First-principles data

Compound & Space group & System & Theory & Remark & Result & experiment \\
\hline
trigonal Rh₂In₃ & P3̄m1 & (0001) face, film thickness 10.9 Å & r2SCAN+SOC & - & average DOS within approximately ±0.2 eV of the Fermi level 0.517 states/eV per atom & - \\
orthorhombic SrLa₇ & Immm & (010) face, film thickness 11.4 Å & r2SCAN+SOC & - & workfunction 2.9 eV & - \\
tetragonal RbKLi₂Se₂ & P4mm & neutral K vacancy defect, 48-atom host supercell & r2SCAN & - & average nearest-neighbor outward relaxation at the defect site -0.054 angstrom; largest host-atom relaxation distance 0.214 angstrom & - \\
D019 MoCo3 & P63/mmc & Re substituting for Mo, 25% Re & PBEsol+DMFT & - & largest lasting magnetic moment of any d shell in the paramagnetic regime 0.237 μ_B; max. d-shell μ_inst 1.765 μ_B & - \\
tetragonal LaGa₆ & P4/nbm & - & HSE06 & - & average DOS within approximately ±0.4 eV of the Fermi level 0.185 states/eV per atom & - \\
orthorhombic In₂VO₅ & Cmcm & - & SevenNet-0 (machine-learned potential) & - & average volume per atom 14 Å³ per atom & In2VO5 (Pnma): volume = 11.62 Å³/atom (diffraction) \\
KAcCl4 & P4/mmm & neutral H interstitial, 24-atom cell, from the pure elements & r2SCAN & - & formation enthalpy 2.2 eV & - \\
rhombohedral Mn₂AuN & R3̄m & (112̄0) face, film thickness 4.3 Å & r2SCAN & - & magnetization M 1.8 Bohr magnetons per atom & - \\
KIrS₂ & - & slab model of the (112̄0) surface, ca. 11 Å thick, in the ordered crystal's own setting & optPBE-vdW & - & ionization energy 3.6 eV & - \\
rhombohedral Au₃In₃Sn & R3̄ & - & PBEsol & - & formation energy per atom -0.1 eV atom⁻¹ & - \\
orthorhombic Ba₂CuO₃ & Immm & As at the Cu position, sublattice concentration 1/5 & PBEsol & - & average DOS within approximately ±0.4 eV of the Fermi level 0.110 states/eV per atom & - \\
trigonal sulfur & P3₂21 & substitutional Pb atom, sublattice concentration 1/54 & r2SCAN & doubtful & lattice volume change on a per-atom basis 0.715 % & - \\